Formula  Space group  Method  Mean atomic volume [Å^3/atom]  experimental value
Sn2CuAs3  Cc  r2SCAN+rVV10  25.2  -
Li4TeO5  I4/m  r²SCAN  9.2  Li4TeO5 (P-1): volume 9.12 Å³/atom (diffraction)
Th3GeO4  P4/mmm  r²SCAN  17.6  -
Sn2Ti6N  I4/mmm  r²SCAN  16.0  -
Sc2Sr3O6  I4/mmm  r²SCAN  15.0  -
ZrSi2N4  R-3m  r²SCAN  11.3  -
Mo7C3  P6_3  r²SCAN  12.8  -
NbN  P-6m2  r²SCAN  10.8  NbN (Fm-3m): volume 10.57 Å³/atom (diffraction)
BiGaGe7O18  P42nm  r²SCAN  9.8  -
Al2HgMg4Te8  I-4m2  HSEsol  32.3  -
HfO(OH)2  P21/c  r²SCAN  8.8  -
TaCuO3  C2/m  r2SCAN+U  13.8  -